crystal; space group; case; expt.; functional; remark; result
L12 TaCo3; Pm-3m; +0.75% biaxial strain in the (001) plane; -; HSE06; -; "density of electronic states g(E) within roughly 0.2 eV on either side of the Fermi level 0.344 states/eV per atom; Fermi-surface average of v_F 4.443 10⁵ m/s; elastic strain energy 1.891 meV/atom; average in-plane stress (tensile positive) 3.398 GPa"
Sr2Ag2Al; Immm; -; -; HSE06; -; "density of electronic states g(E) within roughly 0.2 eV on either side of the Fermi level 0.432 states/eV per atom; modulus of rigidity (Hill average) 15.87 GPa; Young's modulus (Voigt–Reuss–Hill average) 41.66 GPa; Hill-averaged Poisson ratio 0.312; v_L (polycrystal) 3.418 km s⁻¹; transverse acoustic velocity v_T in polycrystalline form 1.785 km s⁻¹"
VAgGa; P4/nmm; -; -; r2SCAN+SOC; -; density of electronic states g(E) within roughly 0.2 eV on either side of the Fermi level 0.454 states/eV per atom
VZrS3Se; Cm; -; -; LDA; -; "density of electronic states g(E) within roughly 0.2 eV on either side of the Fermi level 0.597 states/eV per atom; spin polarisation in the vicinity of the Fermi level 77.89 %; largest atomic spin magnetic moment 0.928 μB"
AgAuSn; I4mm; -; -; WC; -; "density of electronic states g(E) within roughly 0.2 eV on either side of the Fermi level 0.288 states/eV per atom; Fermi-surface average of v_F 10.47 10⁵ m/s"
TaSe2; P63/mmc; -; plasma energy = 0.746 eV (single crystal, along c, polarised reflectivity); PBEsol; -; "density of electronic states g(E) within roughly 0.2 eV on either side of the Fermi level 0.519 states/eV per atom; orientationally averaged unscreened plasma frequency 4.176 eV; in-plane Drude plasma frequency 4.865 eV; Drude plasma energy ħω_p along the c axis 2.229 eV; directionally averaged resistivity–mean free path product 16.10 10⁻¹⁶ Ω m²; in-plane ρλ product 12.36 10⁻¹⁶ Ω m²"
RuPd2NiGe2; P-4m2; uniaxially strained by +0.5% along [001]; -; r2SCAN+rVV10; -; "density of electronic states g(E) within roughly 0.2 eV on either side of the Fermi level 0.734 states/eV per atom; elastic strain energy 0.201 meV/atom; uniaxial stress (+ tensile, − compressive) 0.760 GPa"
NbTiZnIn; P4mm; -; -; r²SCAN; -; "density of electronic states g(E) within roughly 0.2 eV on either side of the Fermi level 0.580 states/eV per atom; Fermi-surface average of v_F 3.514 10⁵ m/s; orientationally averaged unscreened plasma frequency 3.944 eV; in-plane Drude plasma frequency 4.640 eV; directionally averaged resistivity–mean free path product 15.78 10⁻¹⁶ Ω m²; in-plane ρλ product 11.54 10⁻¹⁶ Ω m²"
TiWC; Cm; -; -; LDA; -; density of electronic states g(E) within roughly 0.2 eV on either side of the Fermi level 0.428 states/eV per atom
Ir2Ni; P-3m1; -; -; r2SCAN+SOC; -; "density of electronic states g(E) within roughly 0.2 eV on either side of the Fermi level 1.114 states/eV per atom; largest atomic spin magnetic moment 0.517 μB; largest absolute orbital contribution to an atom's magnetic moment 0.016 μB"
TaHfInC; P-3m1; in the TaNbInC lattice; -; HSE06; -; density of electronic states g(E) within roughly 0.2 eV on either side of the Fermi level 0.203 states/eV per atom
TiNbV4; F-43m; -; -; LDA; -; density of electronic states g(E) within roughly 0.2 eV on either side of the Fermi level 1.718 states/eV per atom
V2MoAu; P4/mmm; in the Ti2MoAu lattice; -; r²SCAN; -; "density of electronic states g(E) within roughly 0.2 eV on either side of the Fermi level 1.179 states/eV per atom; Fermi-surface average of v_F 2.502 10⁵ m/s"
MoZnSb; I4mm; -; -; TM; -; "density of electronic states g(E) within roughly 0.2 eV on either side of the Fermi level 0.788 states/eV per atom; Fermi-surface average of v_F 2.600 10⁵ m/s"
Hf2TiCN2; Imm2; -; -; HSE06; -; density of electronic states g(E) within roughly 0.2 eV on either side of the Fermi level 0.247 states/eV per atom
TiZrSSe3; P3m1; in the TiPtSSe3 lattice; -; rVV10; -; density of electronic states g(E) within roughly 0.2 eV on either side of the Fermi level 0.245 states/eV per atom
RuCu; Amm2; -; -; PBEsol; -; "density of electronic states g(E) within roughly 0.2 eV on either side of the Fermi level 0.940 states/eV per atom; modulus of rigidity (Hill average) 87.66 GPa; Young's modulus (Voigt–Reuss–Hill average) 235.2 GPa; orientationally averaged unscreened plasma frequency 3.691 eV; directionally averaged resistivity–mean free path product 10.13 10⁻¹⁶ Ω m²; Hill-averaged Poisson ratio 0.341"
AgMnO2; C2/m; biaxial ε_∥ = +2%, (100) plane; -; PBEsol; not the ground state; "density of electronic states g(E) within roughly 0.2 eV on either side of the Fermi level 0.328 states/eV per atom; Fermi-surface average of v_F 2.335 10⁵ m/s; spin polarisation in the vicinity of the Fermi level 26.54 %; largest atomic spin magnetic moment 3.323 μB; elastic strain energy 5.475 meV/atom; average in-plane stress (tensile positive) 3.229 GPa"
WRh2Cu; I4/mmm; -; -; vdW-DF2; -; "density of electronic states g(E) within roughly 0.2 eV on either side of the Fermi level 0.465 states/eV per atom; Fermi-surface average of v_F 5.453 10⁵ m/s"
WPt2Cu; P4/mmm; biaxial ε_∥ = -1.5%, (100) plane; -; TM; -; "density of electronic states g(E) within roughly 0.2 eV on either side of the Fermi level 0.445 states/eV per atom; Fermi-surface average of v_F 5.500 10⁵ m/s; elastic strain energy 9.963 meV/atom; average in-plane stress (tensile positive) -7.447 GPa"
Mg2Cu3Bi; R-3m; -; -; r2SCAN-L; -; density of electronic states g(E) within roughly 0.2 eV on either side of the Fermi level 0.388 states/eV per atom
TiNiAgAl; F-43m; pressurized to 8 GPa; -; LDA (VWN); -; "density of electronic states g(E) within roughly 0.2 eV on either side of the Fermi level 0.543 states/eV per atom; Fermi-surface average of v_F 3.334 10⁵ m/s"
TiGeSi; F222; -; -; LDA (VWN); -; density of electronic states g(E) within roughly 0.2 eV on either side of the Fermi level 0.378 states/eV per atom
Ba2RuRhSn2; P-4m2; -; -; r²SCAN; -; "density of electronic states g(E) within roughly 0.2 eV on either side of the Fermi level 0.629 states/eV per atom; modulus of rigidity (Hill average) 21.81 GPa; Young's modulus (Voigt–Reuss–Hill average) 54.68 GPa; elastic stiffness constant C11 101.8 GPa; elastic stiffness constant C12 38.62 GPa; elastic stiffness constant C13 18.94 GPa"
delafossite PdCoO2; R-3m; -; -; SG4; -; "density of electronic states g(E) within roughly 0.2 eV on either side of the Fermi level 0.185 states/eV per atom; Fermi-surface average of v_F 4.597 10⁵ m/s"
ScPtGa; P63/mmc; -; -; HSE06; -; "density of electronic states g(E) within roughly 0.2 eV on either side of the Fermi level 0.294 states/eV per atom; modulus of rigidity (Hill average) 56.71 GPa; Young's modulus (Voigt–Reuss–Hill average) 148.9 GPa; elastic stiffness constant C11 279.1 GPa; elastic stiffness constant C12 141.2 GPa; elastic stiffness constant C13 73.37 GPa"
Ir2InGe; P4/mmm; -; -; HSE06; -; "density of electronic states g(E) within roughly 0.2 eV on either side of the Fermi level 0.199 states/eV per atom; Fermi-surface average of v_F 8.755 10⁵ m/s; modulus of rigidity (Hill average) 49.28 GPa; Young's modulus (Voigt–Reuss–Hill average) 137.4 GPa; elastic stiffness constant C11 409.0 GPa; elastic stiffness constant C12 105.8 GPa"
PdSe2; P-3m1; in the PdTe2 lattice; -; LDA; -; "density of electronic states g(E) within roughly 0.2 eV on either side of the Fermi level 0.499 states/eV per atom; Fermi-surface average of v_F 3.843 10⁵ m/s"
Ir2CuZn; C2/m; -; -; HSE06; -; "density of electronic states g(E) within roughly 0.2 eV on either side of the Fermi level 0.560 states/eV per atom; Fermi-surface average of v_F 4.350 10⁵ m/s"
V3Mo3Ge2; R32; -; -; LDA; -; density of electronic states g(E) within roughly 0.2 eV on either side of the Fermi level 0.409 states/eV per atom
RuPd5; P-62m; uniaxially strained by +1.5% along [11-20]; -; r²SCAN; -; "density of electronic states g(E) within roughly 0.2 eV on either side of the Fermi level 1.848 states/eV per atom; elastic strain energy 1.800 meV/atom; uniaxial stress (+ tensile, − compressive) 2.568 GPa"
InGa3BBi5; R3m; -; -; LDA; -; density of electronic states g(E) within roughly 0.2 eV on either side of the Fermi level 0.126 states/eV per atom